MACE-MPA-0 (machine-learned potential) run on TaP (I4₁md) (remark: without LO-TO splitting) finished: ω_max(Γ) = 335 cm^-1; vs measured: highest zone-centre phonon 411 cm⁻¹ (single crystal, Raman at room temperature)
revTPSS run on AlFeBi₂O₆ (R3), +1.6% (11-20) biaxial strain (remark: doubtful) finished: harmonic average of the effective mass of holes over crystal directions = 2.279 m0
PET-OMat-S+D3(BJ) (machine-learned potential) run on Zn₃MgO₄ (I-42m), -1.5% (100) biaxial strain finished: E_strain = 1.737 meV atom⁻¹, avg. in-plane stress (+ = tension) = -1.594 GPa
PBEsol run on Al₂RbCsBrCl₅ (Imm2) (remark: doubtful) finished: harmonic average of the effective mass of holes over crystal directions = 0.792 m0
PBE run on PbSi₃C₃Sn (R3m) finished: near-Fermi-level density of states (DOS, window half-width ≈ 0.2 eV) = 0.216 states/eV per atom
rev-vdW-DF2 run on I, nanosheet finished: workfunction = 5.66 eV
SevenNet-l3i5 (machine-learned potential) run on L12 Zn₃Nb finished: enthalpy of formation = -0.17 eV per atom
PET-OMAD-S (machine-learned potential) run on RbCs₂Ge₃I₉ (P-3m1) finished: isotropic shear modulus μ (Hill approximation) = 12.25 GPa, E_Hill = 30.26 GPa, stiffness matrix element C11 = 34.46 GPa, stiffness matrix element C12 = 8.95 GPa, stiffness matrix element C13 = 13.67 GPa, stiffness matrix element C33 = 30.00 GPa
PBE run on PdFe (P6₃/mmc), -2% (0001) biaxial strain finished: net spin moment = 1.61 μ_B/atom; vs measured: unstrained Fe0.5Pd0.5 (alloy, Fm-3m): saturation moment per atom 1.604 μB
PBE run on TiSiC₂ (P6₃mc) (remark: doubtful) finished: low-frequency dielectric constant = 19.3
PET-OMat-S (machine-learned potential) run on Cd₃YSi₂ (P6/mmm) finished: lowest zone-centre optic mode frequency (negative when imaginary) = -90.36 cm^-1
MS2 run on AuNi₂Ir (Pmmm), at a pressure of 4.5 GPa finished: calculated band gap = 0.00 eV
HSEsol run on Ge₂PBr, nanosheet, +2% in-plane biaxial strain finished: calculated lowest direct band-gap energy E_dir = 1.658 eV
PET-OMAD-S (machine-learned potential) run on In₆Se₇ (P2₁/m) finished: lowest zone-centre optic mode frequency (negative when imaginary) = 20.63 cm^-1
B3LYP run on Mn₂Ca₃O₇ (Cmcm) finished: maximum spin magnetic moment on a single atom = 2.776 μB
r2SCAN run on NiRuPt₂Si₄ (Pm) (remark: doubtful: the cells may be in different spin or electronic states, so their differences needn't come from the stated change) finished: near-Fermi-level density of states (DOS, window half-width ≈ 0.2 eV) = 0.261 states/eV per atom
WC run on Hg₂SSe (P3m1) finished: average volume per atom = 27.5 Å3/atom
HSE06 run on Sn₃TiS₈ (R-3m) finished: calculated band gap = 1.40 eV
LDA run on GeSiCSn (Pmn21), -1% uniaxial strain along [001] finished: calculated band gap = 0.16 eV
PBE run on Pb₂O₃ (P2₁/c), uniaxially strained by +3.6% along [100] finished: CBM effective mass = 1.36 m0
PBE run on AgZn3 (P-6m2), +3.6% biaxial strain in the (0001) plane (remark: doubtful) finished: (0001) out-of-plane strain = -2.860 %
PET-OMat-S (machine-learned potential) run on HgZnSSe (R3m), +3% biaxial strain in the (0001) plane, other dimensions held finished: E_strain = 15.86 meV atom⁻¹, avg. in-plane stress (+ = tension) = 3.116 GPa
PBE+D3(BJ) run on HfAsI (P3m1), +1% biaxial strain in the (0001) plane finished: (0001) out-of-plane strain = -0.376 %
PET-OMat-S (machine-learned potential) run on Al₃PtRu₄Ti₂ (R3m), ε = +3% along [0001], all other strain components zero finished: E_strain = 12.18 meV atom⁻¹, σ_uniaxial (tensile > 0) = 8.858 GPa
MACE-MPA-0 (machine-learned potential) run on GaInP₂ (R3m), at the lattice parameters of InGaAs₂ finished: bulk modulus K = 41 GPa
PET-OMat-S (machine-learned potential) run on Ge₅C₃ (P3m1) finished: enthalpy of formation = 0.50 eV per atom
GW (G0W0@PBEsol) run on GaS (R3m) finished: calculated lowest direct band-gap energy E_dir = 2.547 eV; vs measured: GaS (P63/mmc): smallest direct gap 2.79 eV (powder, diffuse reflectance)
PBEsol run on ZnCa₂N₂ (I4/mmm), +2.4% (001) biaxial strain finished: unit cell dimension a = 3.635 Å, unit cell dimension c = 12.36 Å, density = 3.529 g/cc, average nearest-neighbour interatomic distance = 2.029 Å, distance from calcium to the closest atom in its first coordination shell = 2.341 Å, distance from calcium to the furthest atom in its first coordination sphere = 2.578 Å; vs measured: unstrained ZnCa2N2 (I4/mmm): a = 3.583, c = 12.658 Å
PBE0 run on GaInN₂ (P3m1), at the lattice parameters of InScN₂ finished: calculated lowest direct band-gap energy E_dir = 1.675 eV; vs measured: In0.5Ga0.5N (alloy, wurtzite, P63mc): band gap 1.75 eV (film, 295 K, optical absorption)
EAM (force field) run on Ni₂Co₄MoTa (Amm2) finished: average volume per atom = 12.1 Å3/atom
PBEsol run on SnGaFe₆ (P-6m2), at a pressure of 2.5 GPa finished: near-Fermi-level density of states (DOS, window half-width ≈ 0.2 eV) = 0.581 states/eV per atom, spin polarization around the Fermi energy = -27.70 %, maximum spin magnetic moment on a single atom = 2.221 μB
HSE06 run on Cs2NaSbCl6 double perovskite (Fm-3m) finished: calculated lowest direct band-gap energy E_dir = 4.082 eV